Ca₆SnGeO₂ (Pmma, #51), 2:2 superlattice
functional: SOGGA
V/N: 21.1 Å³ per atom

Au-Ag-In compound Au₂AgIn (Pmmn, #59)
functional: PBEsol
V/N: 17.8 Å³ per atom

magnesium zinc carbide (MgZnC₃) (P2/c, #13), 2:2 superlattice
functional: r2SCAN
V/N: 12.2 Å³ per atom

BaPt2CuAgAu (Pma2), 2 + 2 superlattice
functional: PBEsol
V/N: 19.3 Å³ per atom

hafnium niobium nitride (HfNb₂N) (P4/nmm, #129)
functional: PBEsol
V/N: 14.8 Å³ per atom

B82-Zr₂Al
functional: MACE-MPA-0 (machine-learned potential)
V/N: 20.4 Å³ per atom

AgGa₃AsPSe₂ (Pmm2, #25), 1:1 superlattice
functional: r2SCAN
V/N: 23.1 Å³ per atom

dimagnesium silicide (Fm3̄m, #225)
functional: PET-OMat-S (machine-learned potential)
V/N: 21.5 Å³ per atom
measured: volume 21.22 Å³/atom (diffraction)

tetragonal yttrium orthoniobate
functional: r2SCAN
V/N: 12.4 Å³ per atom
measured: YNbO4 (C2/c): volume 12.36 Å³/atom (diffraction)

La-Y-Pt-Ga compound LaYPt₄Ga₄ (P4/nmm, #129), 2:2 superlattice
functional: r2SCAN
V/N: 18.8 Å³ per atom

Mg-Rh-Au-Ag compound Mg₄RhAu₂Ag (R3̄m, #166)
functional: PET-OMat-S (machine-learned potential)
V/N: 17.2 Å³ per atom

Co4NiPt (P21/m), 4 + 4 superlattice
functional: EAM (force field)
V/N: 11.6 Å³ per atom

Ba2CuAgSb2 (P-6m2), 1 + 1 superlattice
functional: WC
V/N: 29.5 Å³ per atom

Ti-Hf-Al compound Ti₆HfAl (P6̄m2, #187), 1:1 superlattice
functional: PBEsol
V/N: 17.1 Å³ per atom

vanadium chromium nitride (VCrN) (P3̄1m, #162), 2:2 superlattice
functional: PET-OMat-S (machine-learned potential)
V/N: 10.1 Å³ per atom

K₂CeI₅Br (Cm, #8)
functional: PBEsol
V/N: 41.4 Å³ per atom

HfZrNi2Au2Si4 (P-4m2), 1 + 1 superlattice
functional: PBEsol
V/N: 15.0 Å³ per atom

indium bismuth antimonide (In₈BiSb) (P3̄m1, #164), 2:2 superlattice
functional: r2SCAN
remark: doubtful: differences from other cells or methods may come from unequal k-meshes, smearings or other settings
V/N: 27.5 Å³ per atom

Mn-Nb-Co compound MnNbCo₄ (F4̄3m, #216), 1:1 superlattice
functional: PBEsol
V/N: 11.8 Å³ per atom

BaSrC4 (Cm), 1 + 1 superlattice
functional: PBEsol
V/N: 20.6 Å³ per atom

Cs2AgF5 (P4/mmm)
functional: PBEsol
V/N: 21.8 Å³ per atom

SrLaCo (Cmcm)
functional: r²SCAN+rVV10
V/N: 32.6 Å³ per atom

Cu2GeSe3 (Cc)
functional: PBEsol
V/N: 21.3 Å³ per atom
measured: volume 21.48 Å³/atom (293 K, diffraction)

Y-Ga-Sn compound Y₂GaSn₂ (Immm, #71)
functional: PBEsol
V/N: 24.7 Å³ per atom